First-principles data

According to AM05, NaCl-type YbSe has a cell volume per atom of 24 Å³ per atom. Experimentally, YbSe (Fm-3m) has a volume of 22.67 Å³/atom (diffraction).

According to r2SCANh, L12 FeNi₃ (Pm-3m) has a cell volume per atom of 11 Å³ per atom. Experimentally, it has a volume of 11.14 Å³/atom (diffraction).

According to PBEsol, LaVI₅O₁₆ (P2₁/c) has a cell volume per atom of 15 Å³ per atom. Experiment gives it a volume of 15.52 Å³/atom (293 K, diffraction).

At the HSE06 level, orthorhombic GeS shows a cell volume per atom of 22 Å³ per atom. As measured, GeS (Pnma) has a volume of 20.48 Å³/atom (diffraction).

According to r2SCAN+D3, tetradymite-type Sb₂Te₂Se has a cell volume per atom of 31 Å³ per atom. As measured, Sb2Te2Se (R-3m) has a volume of 30.32 Å³/atom (302 K, diffraction).

According to HSEsol, Pb2Nb2O3(SeO3)4 (C2/c) has a cell volume per atom of 15 Å³ per atom. Experiment gives it a volume of 15.45 Å³/atom (293 K, diffraction).

According to BEEF-vdW, Ba₃InS₄Cl (I4/mcm) has a cell volume per atom of 29 Å³ per atom. Experimentally, Ba3InS4Cl (I4/mcm) has a volume of 27.93 Å³/atom (296 K, diffraction).

According to PBE0, Th3P4-type Nd₃Te₄ has a cell volume per atom of 31 Å³ per atom. In experiments on it, the volume is 29.95 Å³/atom (diffraction).

At the MACE-MPA-0 (a learned potential that was trained on PBE), at its own relaxed structure and not DFT's level, V5Ge3 (I4/mcm) shows a cell volume per atom of 14 Å³ per atom. Experimentally, V5Ge3 (P63/mcm) has a volume of 14.23 Å³/atom (diffraction).

At the HSE06+D3 level, Pb₂V₂O₅(SeO₃)₂ (P-1) shows a cell volume per atom of 14 Å³ per atom. In the lab, it shows a volume of 14.04 Å³/atom (293 K, diffraction).

At the rVV10 level, KZn₄(BO₃)₃ (P2/c) shows a cell volume per atom of 13 Å³ per atom. Experimentally, KZn4(BO3)3 (P2/c) has a volume of 12.70 Å³/atom (diffraction).

At the r2SCANh level, Ba₂GdInSe₅ (Cmc2₁) shows a cell volume per atom of 31 Å³ per atom. As measured, it has a volume of 29.57 Å³/atom (153 K, diffraction).

At the HSE06 level, columbite MgNb₂O₆ shows a cell volume per atom of 11 Å³ per atom. In the lab, MgNb2O6 (Pbcn) shows a volume of 11.31 Å³/atom (diffraction).

According to PBE0, Ni₂NbAl (Fm-3m) has a cell volume per atom of 13 Å³ per atom.

According to optB86b-vdW, cubic diamond (C) has a cell volume per atom of 6 Å³ per atom. Measurements on C (Fd-3m) find a volume of 5.67 Å³/atom (313 K, diffraction).

According to r2SCAN+D3, ZnTa2O6 (P42/mnm) has a cell volume per atom of 11 Å³ per atom. In the lab, ZnTa2O6 (Pbcn) shows a volume of 11.32 Å³/atom (diffraction).